Simulation summary

crystal  space group  system  theory  remark  formation energy [eV per atom]  lab value
ordered Ge0.75Si0.25  P-4m2  -  DFT-PBE  -  0.02  -
ordered NbS0.25Se1.75  P3m1  -  rev-vdW-DF2  doubtful: it includes the strain energy of another functional's geometry  -0.89  -
β-Si3N4  -  P63 starting geometry  PET-MAD-S 1.6 (machine-learned potential)  -  -1.30  formation enthalpy -828 kJ/mol (powder, 298.15 K, fluorine combustion calorimetry)
ordered CdS0.8Te0.2  I-4m2  -  PET-OMat-S (machine-learned potential)  -  -0.59  -
Mg6As2BiSb  Aem2  -  SevenNet-l3i5 (machine-learned potential)  -  -0.41  -
Mn2Co5Ni  P4/mmm  -  DFT-PBEsol  doubtful  0.05  -
InGa2N3  Imm2  -  PBEsol+D3(BJ)  -  -0.58  -
Ga2AlN3  P3m1  P3m1-ordered, unlike-pair fraction 17%  PET-OMAD-S (machine-learned potential)  -  -0.90  -
Mg10AlAs  Amm2  -  PBE+D3(BJ)  doubtful: it includes the strain energy of another functional's geometry  -0.03  -
K2PbSnI6  P4/mmm  -  DFT-PBE  -  -0.98  -
TiSiO4  I41md  -  SevenNet-l3i5 (machine-learned potential)  -  -2.74  -
CsGdGeS4  P212121  -  PBE+U  -  -1.56  -
ordered Sc0.5Al0.5N  P3m1  -  DFT-PBE  -  -1.44  -
MgSnO2  P4/nmm  -  r²SCAN+rVV10  doubtful: it includes the strain energy of another functional's geometry  -2.01  -
SnSSe  -  two-dimensional crystal  MACE-MPA-0 (machine-learned potential)  -  -0.36  -
Ge2HfN4  P21/m  -  DFT-PBE  doubtful  -0.43  -